First-principles data

According to SevenNet-l3i5 (machine-learned potential), KTlBr2 (P-3m1) has a Voigt–Reuss–Hill shear modulus of 6.35 GPa, a Young's modulus (Voigt–Reuss–Hill average) of 16.75 GPa, a c$_{11}$ of 21.31 GPa, a c$_{12}$ of 11.69 GPa, a c$_{13}$ of 11.74 GPa and a c$_{33}$ of 26.18 GPa.
At the PBEsol level, LuGaO$_3$ (P6$_3$/mmc, No. 194) (uniaxial [1-100] strain of -2.4%) shows a lowest optical-branch frequency at the BZ center (negative for an imaginary mode) of 71.72 cm⁻¹.
According to PBEsol, Sr2HfSnO6 (I4/m) has a CBM effective mass of 0.39 mₑ.
At the HSE06@PBE level, Sn3SiGe5C9 (P31m) (-1% biaxial strain in the (0001) plane) shows a theoretical band gap of 1.9 eV.
According to LDA, ZnPbPAs (P3m1) has a ΔH$_f$ of 0.0 eV/atom.
Experiment gives NaBS2 (R-3c) a volume of 20.65 Å³/atom (diffraction). According to PBEsol, NaBS$_2$ (R3m, No. 160) has a volume per atom of 17 Å^3/atom.
According to rev-vdW-DF2, In$_2$O (Pn-3m, No. 224) has a volume per atom of 22 Å^3/atom.
At the PBEsol level, Ru$_3$Co (Pmm2, No. 25) shows a volume per atom of 13 Å^3/atom.
According to PW91, YSc$_2$InN$_4$ (Cccm, No. 66) has a harmonic average of the effective mass of holes over crystal directions of 0.363 mₑ.
According to LDA, an atomically thin sheet of BiSbSe$_3$ (uniaxial ε = -1% along the shortest lattice translation) (remark: doubtful) has a VBM depth below vacuum of 5.9 eV.
At the SevenNet-l3i5 (machine-learned potential) level, Cr3WMo2N6 (Cm) (-1% uniaxial strain along [010]) shows a strain energy of 0.939 meV atom⁻¹ and a uniaxial stress σ (positive in tension) of -3.325 GPa.
When FeN (P63/mmc) is measured, a = 2.757, c = 4.428 Å (diffraction). According to PBE, FeN (P6$_3$/mmc, No. 194) has a length of lattice vector a of 2.734 angstrom, a lattice parameter c of 4.995 angstrom, a theoretical density of 7.175 g/cm³ and an average nearest-neighbor distance ⟨d$_{NN}$⟩ of 2.013 angstrom.
According to PBE, InAl5P6 (P3m1) has a theoretical band gap of 1.4 eV.
According to rev-vdW-DF2, ScB3N4 (Imm2) (at 3 GPa) has a volume per atom of 10 Å^3/atom.
According to PBE, GdCo$_5$ (P6/mmm, No. 191) has a density of states N(E) averaged over approximately E$_F$ ± 0.2 eV of 1.667 states/eV per atom, a spin polarization around the Fermi energy of -78.50 % and a maximum site-projected spin moment of 6.634 Bohr magnetons.
At the r²SCAN level, ordered Zn$_3$Mo$_{0.5}$W$_{0.5}$N$_4$ (Pm, No. 6) shows a harmonic average of the effective mass of holes over crystal directions of 1.404 mₑ.
According to PBE, Hf$_3$V$_2$N$_5$ (R-3m, No. 166) (uniaxial [0001] strain of +1%) has a volume per atom of 11 Å^3/atom.
At the PBEsol level, ordered InP$_{0.5}$As$_{0.25}$Sb$_{0.25}$ (P-42m, No. 111) shows a Voigt–Reuss–Hill shear modulus of 25.75 GPa, a Young's modulus (Voigt–Reuss–Hill average) of 66.97 GPa, a c$_{11}$ of 78.33 GPa, a c$_{12}$ of 44.62 GPa, a c$_{13}$ of 44.39 GPa and a c$_{33}$ of 80.02 GPa.
Experiment gives PbTiO3 (tetragonal, P4mm) a highest zone-centre phonon of 794 cm⁻¹ (single crystal, A1(LO3) mode, Raman). At the CHGNet 0.3.0 (machine-learned potential) level, cubic PbTiO$_3$ (remark: without LO-TO splitting) shows a highest optical phonon frequency at Γ of 392 cm⁻¹.
According to TPSS, Ti3NbSi2Ge2 (Pmmm) (remark: doubtful: it includes the strain energy of another functional's geometry) has a ΔH$_f$ of -0.5 eV/atom.
At the PBE+D3 level, Hg3S2Se (C2) shows a compression modulus of 22 GPa.
According to PBE, Ga$_2$AlAs$_3$ (I-4m2, No. 119) (fixed In$_2$AlAs$_3$ cell) has a c$_{44}$ of 37.14 GPa, a Poisson's ratio (Voigt–Reuss–Hill average) of 0.095, a polycrystalline longitudinal elastic wave velocity v$_l$ of 4.275 km/s, an aggregate shear-wave velocity V$_S$ of 2.861 km/s and a θ$_D$ from the mean sound velocity of 308.6 K.
At the PW91 level, infinite-layer CaCuO$_2$ (+1.2% biaxial strain parallel to (001)) shows a density of states N(E) averaged over approximately E$_F$ ± 0.2 eV of 0.192 states/eV per atom, an average v$_F$ of 6.307 10⁵ m/s, a strain energy of 4.220 meV atom⁻¹ and an avg. in-plane stress (+ = tension) of 4.910 GPa.
At the PBEsol level, TaMnGa2 (Cmmm) shows a theoretical density of 10.66 g/cm³, an average nearest-neighbor distance ⟨d$_{NN}$⟩ of 2.663 angstrom, a length of lattice vector a of 5.480 angstrom, a b lattice parameter of 10.92 angstrom, a lattice parameter c of 3.908 angstrom and an average distance from the Ta site to its 12 nearest neighbors of 2.766 angstrom.